Simulation summary

Within mBJ, Sn₄Hg₂SeS₂Te₃ [Pm] is found to have a median energy of optical excitations of 2.480 eV.

Within r2SCAN+D3(BJ), orthorhombic CuGeO3 [Pmma] is found to have an average volume per atom of 11.7 A^3/atom. Experimentally, CuGeO3 (Pmma) has a volume of 11.95 Å³/atom (diffraction).

a (100)-oriented SrMnNiAs₂ surface [I4̄m2] (6.0 Å film) was studied in LDA, where its E_vac − E_F equals 3.61 eV.

Within PBEsol, neutral Oᵢ in BaSrZnAl [R3m] (28-atom cell, from the pure elements) is found to have a ΔE_f of -4.85 eV.